Calculated properties

ordered Ta$_{0.5}$Nb$_{0.5}$C (space group P$\bar{6}$m2), neutral Nb interstitial (Nb$_{i}$), 32-atom supercell, elemental reference states
functional: r²SCAN+SOC
remark: doubtful: it includes the strain energy of another functional's geometry
defect formation energy: 4.7 eV

Zr$_{4}$Ru$_{7}$Ge$_{6}$ (space group Im$\bar{3}$m), Pb substitutional on Ge (PbGe), substituted fraction x = 1/12
functional: hybrid DFT (HSE06)
DOS near E$_{F}$ (about ±0.4 eV): 0.198 states/eV per atom

ordered MoGe$_{0.75}$Si$_{1.25}$ (space group P4mm)
functional: OFR2
DOS near E$_{F}$ (about ±0.4 eV): 0.155 states/eV per atom

Rb$_{5}$H$_{3}$Cl$_{2}$ (space group C2/m), (010)-oriented surface, d$_{slab}$ = 4.3 Å
functional: DFT (r2SCAN)
remark: doubtful: the cells may differ in a second way, such as a distortion that only some of them made, so their differences needn't come from the stated change
EA: 0.5 eV

orthorhombic Li2 O6 Ru1 Sn1 (space group Pnn2), (100) facet, 7.4 Å film
functional: DFT (r2SCAN)
DOS near E$_{F}$ (about ±0.2 eV): 0.135 states/eV per atom
spin polarization near the Fermi level: -95.96 %
highest spin moment of any atom: 1.772 μB

Au$_{3}$SnBiSb (space group Cmcm)
functional: DFT (r2SCAN)
Debye temperature Θ$_{D}$ from the average sound velocity: 145.6 K

ScU$_{3}$Co$_{6}$Ge$_{2}$ (space group P3m1)
functional: AM05
heat of formation: -0.4 eV per atom

L12 TaIr3 (space group Pm-3m), In substituting for Ir, 1 in 24
functional: hybrid DFT (HSE06)
DOS near E$_{F}$ (about ±0.4 eV): 0.250 states/eV per atom

Hf$_{2}$ZrSnS$_{8}$ (space group C2/m)
functional: rev-vdW-DF2
cell volume per atom: 23 Å3/atom

La$_{8}$SiSb$_{5}$ (space group I$\bar{4}$), neutral La interstitial (La$_{i}$), 28-atom supercell, elemental reference states
functional: DFT (r2SCAN)
defect formation energy: 2.2 eV

Ga$_{3}$Al$_{5}$N$_{7}$As (space group Cm), neutral Ga vacancy defect (VGa) (site 1 of 3), 32-atom supercell, elemental reference states
functional: DFT (r2SCAN)
defect formation energy: 1.7 eV

CaAg$_{2}$In (space group P6$_{3}$/mmc), (10$\bar{1}$0)-oriented surface, d$_{slab}$ = 12.3 Å
functional: WC
remark: doubtful: it includes the strain energy of another functional's geometry
E$_{surf}$: 1.1 J/m²

PdAgO2 (space group C2/m), neutral Pd vacancy (4-fold site), 24-atom cell
functional: SCAN
remark: doubtful: the moment doesn't fit the electron count, so bands are partly filled on this k-mesh
M$_{tot}$ per cell: 1.514 μB
highest spin moment of any atom: 0.223 μB

InSiTe$_{3}$ (space group P$\bar{3}$1m), Ir substitutional on Si (IrSi), substituted fraction x = 1/6
functional: DFT (r2SCAN)
computed gap between the highest occupied and lowest unoccupied levels: 0.000 eV

La2AgP2O (space group C2/m)
functional: DFT (PBEsol)
B$_{0}$: 88 GPa

ZrS2 (space group Fd-3m), (001) surface, 5.1 Å film
functional: DFT (r2SCAN)
ionization potential: 6.3 eV
measured: ZrS2 (P-3m1): ionisation energy 6.9 eV (single crystal, (001) face, photoemission threshold)

1T-VS2 (space group P-3m1), Te substituting for V, 1 in 9
functional: r²SCAN+D3(BJ)
remark: doubtful: it includes the strain energy of another functional's geometry
substitution energy: 3.8 eV

magnesium germanium nitride (MgGeN$_{2}$) (space group P2$_{1}$/c)
functional: DFT (LDA)
electron effective mass: 0.26 m_0

pyrite-type SiN$_{2}$, (001)-oriented surface, d$_{slab}$ = 11.1 Å
functional: DFT (PBEsol)
ionization potential: 5.9 eV

TiW$_{2}$NbO$_{8}$ (space group Cmm2), (100)-oriented surface, d$_{slab}$ = 10.1 Å
functional: DFT (r2SCAN)
work function Φ: 3.9 eV

corundum-type indium sulfide, (11$\bar{2}$0)-oriented surface, d$_{slab}$ = 6.6 Å
functional: hybrid DFT (HSE06)
ionization potential: 6.8 eV

Ga2AsSb (space group I-42d), (110) surface, 6.3 Å film
functional: hybrid DFT (HSE06)
EA: 4.5 eV

delta′-Ti2N (space group I41/amd), Se substituting for N, 1 in 10
functional: SCAN+rVV10
DOS near E$_{F}$ (about ±0.4 eV): 0.511 states/eV per atom

1T-platinum ditelluride, Ru substitutional on Pt (RuPt), substituted fraction x = 1/9
functional: DFT (PBEsol)
DOS near E$_{F}$ (about ±0.4 eV): 0.354 states/eV per atom

Ru5Si3 (space group P63/mcm), neutral Ru vacancy (14-fold site), 32-atom cell
functional: hybrid DFT (HSE06)
DOS near E$_{F}$ (about ±0.4 eV): 0.405 states/eV per atom

Mg$_{3}$Y$_{3}$PdCuAl (space group P3), neutral Mg interstitial (Mg$_{i}$), 27-atom supercell
functional: DFT (r2SCAN)
maximum host-atom displacement: 2.517 Å

lithium ozonide (LiO$_{3}$) (space group Imm2), (010)-oriented surface, d$_{slab}$ = 7.5 Å
functional: optB88-vdW
work function Φ: 6.7 eV

MgPd$_{9}$Cu$_{2}$ (space group P4/mmm), neutral Pd vacancy defect (VPd) (site 4 of 4), 48-atom supercell
functional: DFT (PBEsol)
DOS near E$_{F}$ (about ±0.4 eV): 0.906 states/eV per atom

Sr2HfS4 (space group Pbam)
functional: r²SCAN+SOC
electron effective mass: 0.60 m_0

Ti$_{2}$In$_{5}$, (100) film, around 10 Å in thickness
functional: DFT (PBEsol)
a: 2.970 Å
unit cell dimension b: 9.926 Å
average distance from each atom to its closest neighbor: 2.882 Å
out-of-plane distance between the outermost atoms: 9.137 Å

ordered Fe$_{5}$Ga$_{0.5}$Al$_{2.5}$ (space group C2)
functional: DFT (PBEsol)
DOS near E$_{F}$ (about ±0.4 eV): 0.770 states/eV per atom
spin polarization near the Fermi level: -37.09 %
highest spin moment of any atom: 2.277 μB

Sc$_{2}$MnRh$_{3}$ (space group Cmmm)
functional: DFT (PBEsol)
a: 4.361 Å
unit cell dimension b: 13.14 Å
c lattice constant: 3.179 Å
mass density: 8.266 g/cm3
average distance from each atom to its closest neighbor: 2.666 Å
shortest interatomic contact: 2.655 Å